Simulation summary

Calculations on Cu2GaAsSe4 (I-4) with PBE0-1/3 yield a computed smallest direct gap of 2.607 eV and a median energy of the optical transitions of 4.908 eV.

With PBEsol, we obtain for Sr4CuAuAs2 (P4/mmm) (P4/mmm order with 67% unlike pairs) a volume of 26 Å³/atom.

Calculations on orthorhombic Ti2Cl3Br3 (Amm2, orthorhombic) (+3% (010) biaxial strain) with rSCAN yield an onset of strong absorption (10 per μm) of 1.273 eV, a reflectance at 589 nm of 13.02 %, a refractive index at 589 nm of 2.072, an extinction coefficient at 589 nm of 0.303, a refractive index at 193 nm of 1.472 and an extinction coefficient at 193 nm of 0.994.

Calculations on trigonal HfTiAsSb (P3m1, trigonal) (P3m1 configuration, 38% heteroatomic pairs) with r2SCAN yield a formation energy of -0.8 eV/atom.

Calculations on trigonal Tl3ClBr2 (P-3m1, trigonal) with SCAN+rVV10 (remark: doubtful) yield a hole mass (harmonic mean over directions) of 0.407 m_e.

Calculations on La2CdZnSb2O2 (P-4m2) with MACE-MPA-0 (machine-learned potential) yield a shear modulus (Hill average) of 26.46 GPa, a Young's modulus (Hill average) of 69.92 GPa, an elastic constant C11 of 109.4 GPa, an elastic constant C12 of 44.84 GPa, an elastic constant C13 of 47.41 GPa and an elastic constant C33 of 91.03 GPa.

Calculations on tetragonal Zr6In2N (P4/mmm, tetragonal) with BEEF-vdW yield a computed band gap of 0.0 eV.

With SevenNet-l3i5 (machine-learned potential), we obtain for tetragonal MnFeAl (I4mm, tetragonal) (remark: doubtful: it relaxed to a cell whose proportions differ from the given one's by over 8%; without LO-TO splitting) a highest zone-center phonon frequency of 366 cm-1.

Calculations on Li2TlGaSe4 (Aem2) with OFR2 (remark: doubtful: it includes the strain energy of another functional's geometry) yield an energy relative to the I-4 order of 29.54 meV/atom.

Calculations on hexagonal Cr3GaC2 (P63/mmc, hexagonal) (-0.5% strain applied along the [11-20] axis) with HSEsol yield a computed band gap of 0.0 eV.

With rVV10, we obtain for C6H12N2O8 (P-1) (at 2 GPa) (remark: doubtful) a mean electron effective mass of 4.03 m_e.

Calculations on tetragonal TaO2 (I41/a, tetragonal) (+4.5% [110]/[001] shear strain) with r2SCAN+SOC yield a hole mass (harmonic mean over directions) of 2.548 m_e, an energy relative to the unstrained cell of 7.609 meV/atom and a shear stress of 4.619 GPa.

With PBEsol, we obtain for rhombohedral Ge3AsO4F3 (R3, rhombohedral) (pressure: 4 GPa) a computed band gap of 3.2 eV.

With LDA, we obtain for cubic K3AsS4 (I-43m, cubic) (constrained to the Rb3AsS4 lattice) a computed band gap of 1.9 eV.

Calculations on monoclinic Pb6Cd4Se4TeS5 (Pm, monoclinic) with r2SCAN yield a mean distance from the Cd site to its 6 nearest neighbours of 2.883 Å.

Calculations on monoclinic K2NaAg3C6 (C2/m, monoclinic) with r2SCAN yield a formation energy of 0.3 eV/atom.

Calculations on NbIr2Co (P4/mmm) with LDA yield a density of states within about 0.2 eV of the Fermi level of 0.537 states/eV per atom and a mean Fermi velocity of 4.774 10⁵ m/s.

Calculations on monoclinic Ag4SiCSe6 (Pm, monoclinic) with LDA (remark: doubtful: it relaxed to a cell whose proportions differ from the given one's by over 8%) yield a formation energy of 0.2 eV/atom.

Calculations on Ga5N3PAs (R3m) with PET-MAD-S 1.6 (machine-learned potential) (remark: without LO-TO splitting) yield a highest zone-center phonon frequency of 663 cm-1.

In experiments on SiO2 (Cc), the volume is 14.74 Å³/atom (diffraction). Calculations on monoclinic SiO2 (Cc, monoclinic) with r2SCAN yield a volume of 15 Å³/atom.

Calculations on a 2D slab of VI3 with r2SCAN+rVV10 (remark: doubtful: the cells may be in different spin or electronic states, so their differences needn't come from the stated change) yield a largest spin moment on one atom of 2.113 μB.

With optB88-vdW, we obtain for C4H10S (P1) (remark: doubtful: it includes the strain energy of another functional's geometry) a formation energy of -0.2 eV/atom.

With SevenNet-l3i5 (machine-learned potential), we obtain for Pb2Zr3O8 (C2/m) (remark: without LO-TO splitting) a highest zone-center phonon frequency of 597 cm-1.

With PBEsol, we obtain for rhombohedral PbZrN2 (R-3m, rhombohedral) a shear modulus (Hill average) of 97.78 GPa, a Young's modulus (Hill average) of 243.7 GPa, an elastic constant C11 of 311.9 GPa, an elastic constant C12 of 83.56 GPa and an elastic constant C13 of 82.30 GPa.

With PET-MAD-S 1.6 (machine-learned potential), we obtain for orthorhombic SnGeSeTe (Pmmm, orthorhombic) a lowest optical phonon at the zone centre (negative if imaginary) of -134.1 cm⁻¹.

With r2SCAN+D3(BJ), we obtain for rhombohedral VSb3S8 (R-3m, rhombohedral) (constrained to the VSb3Se8 lattice) a density of states within about 0.4 eV of the Fermi level of 0.309 states/eV per atom, a spin polarisation near the Fermi level of -6.07 % and a largest spin moment on one atom of 1.780 μB.

With HSE06, we obtain for monoclinic Li4Ba2SrCaP4 (C2/m, monoclinic) (-0.75% strain applied along the [100] axis) a computed smallest direct gap of 1.687 eV, an energy relative to the unstrained cell of 0.272 meV/atom and a uniaxial stress, positive in tension of -0.481 GPa.

Calculations on monoclinic HfTi3Se8 (C2/m, monoclinic) (pressure: 2 GPa) with r2SCAN yield a volume of 22 Å³/atom.

With r2SCAN, we obtain for TaNb2Ni2Al7 (Cm) (-3% uniaxial strain along [010]) a density of states within about 0.4 eV of the Fermi level of 0.557 states/eV per atom, an energy relative to the unstrained cell of 12.43 meV/atom and a uniaxial stress, positive in tension of -9.198 GPa.

Calculations on orthorhombic Ag10Au2In3Sn (Pmmm, orthorhombic) with r2SCAN yield a volume of 19 Å³/atom.

With PBEsol, we obtain for rhombohedral BiInF6 (R-3, rhombohedral) (remark: doubtful: it relaxed to a cell whose proportions differ from the given one's by over 8%) a lowest optical phonon at the zone centre (negative if imaginary) of 79.39 cm⁻¹.

In experiments on C12H4I4O2S4 (P-1) at ambient pressure, the volume is 17.76 Å³/atom (300 K, diffraction). With r2SCAN+D3(BJ), we obtain for triclinic C12H4I4O2S4 (P-1, triclinic) (pressure: 3 GPa) a volume of 15 Å³/atom.